{"compound": "scheelite-type scandium orthovanadate", "system": "under biaxial strain of +1% in the (110) plane", "method": "PBEsol", "remark": "without LO-TO splitting", "top zone-centre optical mode [cm-1]": 830, "expt.": "unstrained ScVO4 (I41/a): highest zone-centre phonon 826.1 cm⁻¹ (powder, Raman)"}
{"compound": "YInOSe₂", "space_group": "P4/nmm, No. 129", "method": "PBEsol", "remark": "without LO-TO splitting", "top zone-centre optical mode [cm-1]": 488}
{"compound": "MgSiO₃ (magnesium metasilicate)", "space_group": "P2₁/m, No. 11", "method": "HSE06+D3", "remark": "without LO-TO splitting", "top zone-centre optical mode [cm-1]": 1055, "expt.": "MgSiO3 (R-3): highest zone-centre phonon 802 cm⁻¹ (powder, 293 K, Raman spectroscopy)"}
{"compound": "In₄AlAs₄Sb", "space_group": "R3m, No. 160", "method": "PBEsol", "remark": "without LO-TO splitting", "top zone-centre optical mode [cm-1]": 348}